DFT results

With DFT (PBE), we obtain for Pb2HfTiO6 (No. 123) (initial space group P4/mmm) a computed bandgap of 1.71 eV. With revPBE, we obtain for Ba2MnNiO6 (No. 123) (uniaxial strain ∥ [110]: -1%) a computed bandgap of 0.00 eV. Calculations on Ti2N2O (No. 36) (cell parameters taken from Ge2N2O) with DFT-LDA yield a computed bandgap of 2.00 eV. Calculations on GaAlN2 (P3m1) (on the lattice of InAlN2) with GW (G0W0@PBEsol) yield a computed bandgap of 2.76 eV. With HSE06@PBE, we obtain for Li8HfO6 (No. 148) (ε_biax = +2% in the (0001) plane) a computed bandgap of 6.89 eV. With HSE06@PBE, we obtain for KH2PO3S (No. 8) a computed bandgap of 5.98 eV. Calculations on Ga3PAsSb (No. 8) with HSE06@PBE yield a computed bandgap of 1.12 eV. Calculations on Ge7Si (No. 25) (ε_biax = +1.5% in the (100) plane) with DFT (PBEsol) yield a computed bandgap of 0.00 eV. Calculations on InAlPAs (No. 25) with r2SCAN+D3(BJ) yield a computed bandgap of 1.49 eV. Calculations on YLu2AlN4 (No. 160) with DFT (PBE) yield a computed bandgap of 0.26 eV. With GW (G0W0@PBE), we obtain for GaSc3N4 (P-43m) a computed bandgap of 3.01 eV. Calculations on SnZrSSe3 (No. 156) with PBE0 yield a computed bandgap of 1.76 eV. With HSE06 hybrid DFT, we obtain for Cd4Se3Te (No. 156) (ε_biax = +1.2% in the (0001) plane) a computed bandgap of 0.96 eV. As measured, Sr2InTaO6 (P21/c) has a band gap of 3.84 eV (powder, diffuse reflectance). With HSE06 hybrid DFT, we obtain for Sr2InTaO6 (No. 123) a computed bandgap of 1.91 eV. Calculations on Zn2ZrTiO6 (C2/m) (+2% biaxial strain in the (001) plane, other dimensions held) with HSEsol yield a computed bandgap of 3.76 eV. Calculations on ScTaIn2As2 (No. 22) (ε_biax = +1.5% in the (001) plane) with PW91 yield a computed bandgap of 0.00 eV.